Simulation summary

Compound, Symmetry, Method, Calculated band gap [eV], measured
tetragonal MnPdN, P4/mmm, DFT (r2SCAN), 0.00, -
monoclinic CsUO₃Cl, P2₁/m, hybrid DFT (HSE06), 3.79, -
PbHfS3, Pnma, DFT (r2SCAN), 1.73, -
o-phosphorus pentoxide, -, DD-r²SCANH, 10.47, P2O5 (amorphous): optical gap 8.6 eV (UV absorption edge)
monoclinic RbMg₈Se₈Br, Pm, r²SCANh, 3.82, -
orthorhombic YIrSi, Pnma, DFT (r2SCAN), 0.00, "band gap 0 eV (a metal, no gap)"
orthorhombic antiperovskite Ca₃PN, -, DFT (r2SCAN), 1.57, -
BiMoBO6, P21, hybrid DFT (HSE06), 4.01, -
orthorhombic TiNiSi, Pnma, hybrid DFT (HSE06), 0.00, -
tetragonal LiAu₂P, I4₁/amd, hybrid DFT (HSE06), 0.99, -
ZrNb2Ge2, P4/mbm, DFT (r2SCAN), 0.00, -
orthorhombic NaTaB₂O₆, Pmn2₁, hybrid DFT (HSE06), 5.48, -
TlPo2O6, Immm, DFT (r2SCAN), 0.00, -
CsKPtP2, Cmcm, HSE06 with spin-orbit coupling, 1.73, -
orthorhombic BiAc₄O₄Br, Cmmm, r²SCAN+rVV10, 1.95, -
hexagonal indium manganite (MnInO₃), P6₃/mmc, r²SCAN+U, 0.75, -
Sr2CuAlO4, Fmm2, hybrid DFT (HSE06), 3.74, -
rhombohedral Ir₃InGaS₂, R-3m, DFT (r2SCAN), 0.00, -
rhombohedral MnTcO₃, R32, r²SCAN+U, 1.37, -
monoclinic KYGeS₄, P2₁, an optimally tuned hybrid with spin-orbit coupling, 4.29, band gap 3.15 eV
trigonal antimony trioxide (Sb₂O₃), P-3m1, DFT (PBE), 3.25, "Sb2O3 (senarmontite, Fd-3m): band gap 4.2 eV"
trigonal potassium hexafluorohafnate (K₂HfF₆), P-3m1, DFT (r2SCAN), 8.12, -
tetragonal CsInBr₄, I-4, DD-RSH-CAM with spin-orbit coupling, 5.79, -
monoclinic potassium hexabromoplatinate(IV) (K₂PtBr₆), P2₁/c, hybrid DFT (HSE06), 2.37, -